First-principles data

- B1 yttrium antimonide: DFT (LDA) mean density of states in a window of roughly ±0.2 eV centred on EF 0.144 states/eV per atom
- BAlN2 in P-4m2, -1.5% biaxial strain in the (001) plane, other dimensions held: PBE+D3(BJ) effective mass of electrons 0.42 m0
- TiV2NbO8 in Immm: DFT (r2SCAN) magnetic moment 0.25 Bohr magnetons per atom
- GaInS₂ in P-6m2, +1.5% uniaxial strain along [0001]: SevenNet-l3i5+D3(BJ) (machine-learned potential) total energy per atom referenced to zero strain 0.715 meV/atom, tension-positive uniaxial stress 0.600 GPa
- CdMgS₂ in R-3m, -2.4% uniaxial strain along [11-20]: PBE+SOC (remark: doubtful) effective mass of electrons 0.29 m0
- SnSi5C4Ge2 in Cm, +2.25% biaxial strain in the (010) plane: SevenNet-l3i5 (machine-learned potential) total energy per atom referenced to zero strain 10.66 meV/atom, mean in-plane stress σ∥ (positive = tensile) 5.130 GPa
- SiSn in P-3m1: DFT (PBEsol) mean density of states in a window of roughly ±0.4 eV centred on EF 0.152 states/eV per atom
- NbTiHf₂N₄ in Pmmm, -2% biaxial strain in the (100) plane: DFT (PBEsol) lattice parameter a 3.156 angstrom, lattice parameter b 4.317 angstrom, lattice constant c 6.125 angstrom, volumetric mass density 11.02 g/cm³, avg. NN distance rNN 2.157 angstrom, min. N–1NN distance 2.154 angstrom
- MoTa₂ in P-3m1: DFT (PBEsol) volumetric mass density 15.08 g/cm³, avg. NN distance rNN 2.756 angstrom, lattice parameter a 4.520 angstrom, lattice constant c 2.848 angstrom, avg. NN distance at the Ta site (8 neighbors) 2.804 angstrom
- InSbSe₂Te in R3m: r2SCAN+D3(BJ) calculated band gap Eg 0.43 eV
- InAg₅ in Pmm2: DFT (PBEsol) ΔHf -0.01 eV/atom
- wurtzite boron phosphide in P6₃mc: PET-OMAD-S (machine-learned potential) GH 137.6 GPa, Young's modulus (Voigt–Reuss–Hill average) 321.9 GPa, C11 359.8 GPa, C12 80.85 GPa, C13 42.24 GPa, C33 412.0 GPa; vs experiment: BP (F-43m): shear modulus 136 GPa, Young's modulus 324 GPa
- LaCuOS (lanthanum copper oxysulfide) in P4/nmm: DFT (r2SCAN) direction-averaged hole mass mh (harmonic mean) 0.899 m0
- Al3B3N5As in Cm: DFT (PBEsol) volume 10.5 Å³/atom
- SnSr₂S₄ in Ama2: DFT (PBEsol) direction-averaged hole mass mh (harmonic mean) 1.385 m0
- orthorhombic SiSe2 in Ibam, +1.5% biaxial strain in the (001) plane, other dimensions held: PBEsol+D3 (remark: doubtful: it relaxed to a cell whose proportions differ from the given one's by over 8%) direction-averaged hole mass mh (harmonic mean) 1.099 m0, total energy per atom referenced to zero strain 1.447 meV/atom, mean in-plane stress σ∥ (positive = tensile) 0.570 GPa
- RhVO₃ in R3c: DFT (r2SCAN) largest atomic spin magnetic moment 1.800 Bohr magnetons
- Al2CS in P3m1: DFT (PBE) volume 15.8 Å³/atom
- YLaAl2O6 in P21/c: DFT (PBEsol) volume 13.1 Å³/atom
- SnSi3Ge4 in R3m: DFT (LDA) mean density of states in a window of roughly ±0.2 eV centred on EF 0.070 states/eV per atom
- ZnMg₂O₃ in P3m1, +0.8% biaxial strain in the (0001) plane: DFT (LDA) lattice parameter a 3.265 angstrom, lattice constant c 14.98 angstrom, volumetric mass density 3.890 g/cm³, avg. NN distance rNN 1.957 angstrom, min. O–1NN distance 1.948 angstrom, maximum first-shell bond length around oxygen 1.981 angstrom
- orthorhombic platinum monogermanide, +1% biaxial strain in the (001) plane: DFT (PBE) volume 17.2 Å³/atom; vs experiment: unstrained PtGe (Pnma): volume 16.14 Å³/atom (diffraction)
- AlGaN₂ in P3m1, +1% uniaxial strain along [1-100]: GLLB-SC effective mass of electrons 0.25 m0
- hexagonal BaVSe3 in P63/mmc: DFT (PBEsol) mean density of states in a window of roughly ±0.2 eV centred on EF 0.787 states/eV per atom, spin polarization near EF 69.94 %, largest atomic spin magnetic moment 1.048 Bohr magnetons
- Ta₂N₂PF in Pc: PBE+D3(BJ) mean density of states in a window of roughly ±0.4 eV centred on EF 0.288 states/eV per atom
- Al4As3PO16 in I-4, +3% uniaxial strain along [001]: DFT (LDA) effective mass of electrons 0.64 m0
- MgHgS10 in C2/m: DFT (LDA) volume 20.5 Å³/atom
- pyrite-type silica: HSEsol calculated smallest direct gap 6.335 eV; vs experiment: SiO2 (P42/mnm): optical gap 8.75 eV (single crystal, 290 K, optical absorption threshold)
- Ge₃Si in P-3m1, +2% biaxial strain in the (11-20) plane: DFT (LDA) volume 22.3 Å³/atom
- Pb₂SSe in Fd-3m: DFT (PBEsol) volume 27.0 Å³/atom
- Ta₂LiRbO₆ in Amm2, -2% biaxial strain in the (001) plane: DFT (PBE) total energy per atom referenced to zero strain 11.62 meV/atom, mean in-plane stress σ∥ (positive = tensile) -6.987 GPa
- Al₂SeS in P-6m2: PBE+D3(BJ) ΔHf -0.78 eV/atom